Simulation summary

At the r2SCAN+rVV10 level, Zr₅S₂ in #15 shows a volume of 19.5 Å³ per atom.
According to DFT (r2SCAN), Mg₃Au₂Sn in #123 has a density of 8.30 g/cm³, an energy above competing phases of 56 meV/atom, a cohesive energy of 2.98 eV/atom and a states at Fermi level of 0.30 per eV per atom.
According to hybrid DFT (HSE06), Mg2Zn2Te3Se in C2 has a calculated least direct gap of 2.67 eV and a calculated band gap with spin-orbit coupling of 2.42 eV.
According to r2SCAN, against HSE06's band edges, Ag replacing In in In₃AlP₄ in #215 has a defect's donor level, below the conduction-band bottom of 1.96 eV and a defect's deepest level, from the nearer band edge of 0.82 eV.
When AgGaSeS (alloy, I-42d) is measured, the band gap is 2.33 eV (nanostructure, UV-vis absorption edge extrapolation). At the r2SCANh level, AgGaSeS in #9 shows a calculated band gap of 1.84 eV.
At the DFT (r2SCAN) level, LuTiTaO₆ in #14 shows a calculated band gap of 3.54 eV.
According to RPA, on RPBE's structures, Y₂Zr₂N₃(311̄) surface in #12 (sites: 2) has an adsorption energy of CO in the RPA of -2.60 eV.
At the DFT (r2SCAN) level, SrGa₄O₇ in #15 shows a density of 4.64 g/cm³, an energy above competing phases of 6 meV/atom and a cohesive energy of 5.02 eV/atom.
According to DFT (r2SCAN), LiTi₄N₅ in #87 has a lowest plasma frequency of any direction of 4.01 eV, a highest plasma frequency of any direction of 5.76 eV, a plasma frequency along a of 4.01 eV, a plasma frequency along b of 4.01 eV, a plasma frequency along c of 5.76 eV and a root-mean-square Fermi velocity of 5.42 10⁵ m/s.
According to DFT (r2SCAN), Bi₂OF₄ in #15 has an energy of formation of -2.34 eV per atom.
According to DFT (r2SCAN), Ti₃Pd in #123 has a calculated band gap of 0.00 eV.
According to DFT (r2SCAN), AgGe₂As₃(001) surface in #9 has a surface energy of 0.52 J/m².
At the DFT (PBEsol) level, Hf₂Ag in #139 shows a density of 12.92 g/cm³, an energy above competing phases of -35 meV/atom and a states at Fermi level of 0.41 per eV per atom.
Experiment gives BaSnO3 (Pm-3m) a band gap of 3.0 eV and a smallest direct gap of 3.57 eV (cubic perovskite, single crystal, 300 K, STEM-EELS). According to QSGW with the vertex, cubic BaSnO₃ has a band gap by QSGW with the vertex of 3.82 eV and a least direct gap by QSGW with the vertex of 4.21 eV.
According to G0W0 with spin-orbit coupling, MgCdSn₂As₄ in #82 has a calculated band gap of 0.82 eV.
At the r2SCAN+rVV10 level, the (103) surface of ZnGa2GeN4 in I-42m shows a surface energy of 2.61 J/m².